Computed values

We ran GGA-PBE on CsLiPtSe3 (space group C2/m) and found that its formation energy is -0.77 eV per atom.
We ran r²SCAN+rVV10 on LiBr·H2O (space group Cmcm) and found that its formation energy is -1.37 eV per atom. Experiment gives it a formation enthalpy of -662.4 kJ/mol for LiH2BrO, or -1.373 eV/atom (powder, 298.15 K, National Bureau of Standards evaluation of thermochemical measurements).
When SnTl2S3 (space group Pnma) is calculated with r²SCAN, the formation energy is -0.48 eV per atom.
When HfBiBaRbO6 (space group F-43m) is calculated with r²SCAN, the formation energy is -2.45 eV per atom.
We ran GGA-PBE on GeSiTe3 (space group F-43m) and found that its formation energy is -0.03 eV per atom.
We ran HSE06 on LuTlO2 (space group R-3m) and found that its formation energy is -2.36 eV per atom.
When InBiS2 (space group P21/m) is calculated with r²SCAN+rVV10, the formation energy is -0.56 eV per atom.
When W2LuCsO8 (space group P-3m1) is calculated with HSE06, the formation energy is -2.58 eV per atom.
We ran r²SCANh on Li3B13N14 (space group P1) and found that its formation energy is -1.28 eV per atom.
We ran r²SCAN on CuMn2O4 (space group Imma) and found that its formation energy is -1.72 eV per atom.
We ran r²SCAN on HfOs2B2 (space group Fddd) (no spin) and found that its formation energy is -0.34 eV per atom.
When TaNaN2 (space group R-3m) is calculated with GGA-PBE, the formation energy is -0.90 eV per atom.
We ran GGA-PBE on defect pyrochlore TaCsTeO6 (space group Imma) and found that its formation energy is -1.95 eV per atom.
When Pt7NiHo2 (space group I4/mmm) is calculated with r²SCAN, the formation energy is -0.90 eV per atom.
When caesium hexachlorotantalate (CsTaCl6) (space group Pmn21) is calculated with r²SCAN, the formation energy is -1.84 eV per atom. As measured, CsTaCl6 (phase not stated) has a formation enthalpy of -1410 kJ/mol (single crystal, 298 K).
We ran r²SCAN on BaAlBO4 (space group P21/c) and found that its formation energy is -3.07 eV per atom.